rhombohedral Cu2 In1 Sb2 Sn1 [#160] was studied in rev-vdW-DF2, where its V/N equals 24 Å^3/atom.

Within r2SCAN+D3(BJ), trigonal Pt2 S2 Se4 Ti1 [#156] is found to have a minimum optical phonon frequency ω_min at the Γ point (imaginary modes negative) of 26.96 cm-1.

hexagonal Ba1 Cu4 La1 [#191] was studied in rev-vdW-DF2, where its V/N equals 22 Å^3/atom.

Within DFT (PBEsol), AgAu2 [C2/m] is found to have a V/N of 17 Å^3/atom.

Na2AgCl3 [Immm] (+1% biaxial strain in the (001) plane) was studied in PBEsol+D3(BJ), where its total energy per atom referenced to zero strain equals 0.595 meV/atom and its direction-averaged in-plane stress σ_ip (positive for tension) equals 0.566 GPa.

Within vdW-DF2, tetragonal tungsten(VI) oxytetrachloride [#79] (remark: without LO-TO splitting) is found to have a highest Γ-point phonon frequency of 754 cm-1.

Zr4C2SbS [P-6m2] was studied in SevenNet-0 (machine-learned potential), where its minimum optical phonon frequency ω_min at the Γ point (imaginary modes negative) equals 59.26 cm-1.

Within MS-PBEl, VMoSi2Ge2 [Cm] (remark: doubtful: it includes the strain energy of another functional's geometry) is found to have a heat of formation of -0.3 eV/atom.

Within r2SCAN meta-GGA, YW2Si2C [P4/mmm] is found to have a DOS near E_F (about ±0.2 eV) of 0.377 states/eV per atom, a ħω_p (directional average) of 4.324 eV, a free-carrier plasma energy in the ab plane of 4.518 eV, a Drude plasma frequency for light polarized along c of 3.906 eV, a direction-averaged ρλ of 14.79 10⁻¹⁶ Ω m² and a ρλ perpendicular to the c-axis of 13.72 10⁻¹⁶ Ω m².

tetragonal Bi2 Co2 Ti1 V1 [#115] was studied in DFT (PBEsol), where its V/N equals 17 Å^3/atom.

Within PET-MAD-S 1.6 (machine-learned potential), Hf6PtAl2 [P-62m] (at 2 GPa) is found to have a V/N of 20 Å^3/atom.

RbMgCl3 [Pm-3m] (-0.5% biaxial strain in the (110) plane) was studied in HSE06 hybrid DFT, where its calculated direct gap E_g,dir equals 6.046 eV, its total energy per atom referenced to zero strain equals 0.270 meV/atom and its direction-averaged in-plane stress σ_ip (positive for tension) equals -0.344 GPa.

Within HSE06 hybrid DFT, orthorhombic Ca3 Ga1 In2 [#65] is found to have a calculated band gap of 0.0 eV.

Within HSE06 hybrid DFT, orthorhombic Mo1 Ni2 [#63] is found to have a heat of formation of 0.1 eV/atom.

Ta5Ru [Cmmm] was studied in PET-OMat-S (machine-learned potential), where its V/N equals 17 Å^3/atom.

Within WC, orthorhombic Co1 Nb1 Pd1 [#44] (remark: without LO-TO splitting) is found to have a highest Γ-point phonon frequency of 237 cm-1.

Within DFT (PBEsol), orthorhombic As2 B2 In3 P3 [#44] is found to have a V/N of 20 Å^3/atom.

Within r2SCANh, rhombohedral Bi1 Br6 Cs1 Na2 [#146] (biaxial ε_∥ = -1.2%, (0001) plane) is found to have a calculated direct gap E_g,dir of 4.553 eV.

Within PET-OMat-S (machine-learned potential), trigonal Bi2 Ga1 In2 P1 [#156] is found to have a V/N of 33 Å^3/atom.

Within MACE-MPA-0 (machine-learned potential), trigonal C5 Mo2 Ta1 W2 [#156] is found to have a bulk modulus B of 405 GPa.

orthorhombic ordered NaMg₀.₅Zn₀.₅Sb₀.₂₅As₀.₇₅ [#42] was studied in AM05, where its heat of formation equals -0.3 eV/atom.

cubic Mo1 Ti1 Zr2 [#225] was studied in DFT-LDA, where its elastic stiffness coefficient c44 equals 14.62 GPa, its ν_H equals 0.436, its longitudinal sound speed in the polycrystalline material equals 4.650 km/s, its speed of sound (shear waves, polycrystal) equals 1.563 km/s and its Debye temperature from elastic constants equals 201.7 K.

trigonal Ge1 Na1 Sb1 [#156] was studied in MS2, where its V/N equals 27 Å^3/atom.

Within SevenNet-l3i5+D3(BJ) (machine-learned potential), LaAlCO [R-3m] (remark: without LO-TO splitting) is found to have a highest Γ-point phonon frequency of 666 cm-1.

Within HSE06 hybrid DFT, rhombohedral Mg2 S3 Se2 Sn3 [#166] is found to have a calculated direct gap E_g,dir of 0.621 eV.

Within HSE06 hybrid DFT, Ca3Zn2Ga [P4/mmm] is found to have a V/N of 25 Å^3/atom.

monoclinic ordered Lu₂Si₁.₅Ge₀.₅O₇ [#6] was studied in DD-r2SCANH, where its calculated band gap equals 7.9 eV.

tetragonal Co1 Ir10 Ni1 [#139] was studied in optPBE-vdW, where its DOS near E_F (about ±0.4 eV) equals 1.182 states/eV per atom, its spin polarization near the Fermi level equals -9.05 %, its maximum local spin moment equals 1.413 Bohr magnetons and its energy relative to the composition-weighted average of Ir₅Ni and Ir₅Co in their P4/mmm forms equals 5.800 meV/atom.

cubic antiperovskite Ba₃SnO was studied in DFT-LDA, where its V/N equals 31 Å^3/atom. Measurements on it find a volume of 32.34 Å³/atom (diffraction).

tetragonal Ir1 Mo2 Zn1 [#123] was studied in r2SCAN meta-GGA (remark: without LO-TO splitting), where its highest Γ-point phonon frequency equals 241 cm-1.

MgZn2P2 [P-3m1] was studied in SevenNet-l3i5 (machine-learned potential) (remark: without LO-TO splitting), where its highest Γ-point phonon frequency equals 256 cm-1.

monoclinic S5 Te1 V2 W1 [#8] was studied in r2SCAN meta-GGA, where its net spin moment equals 0.2 μB per atom.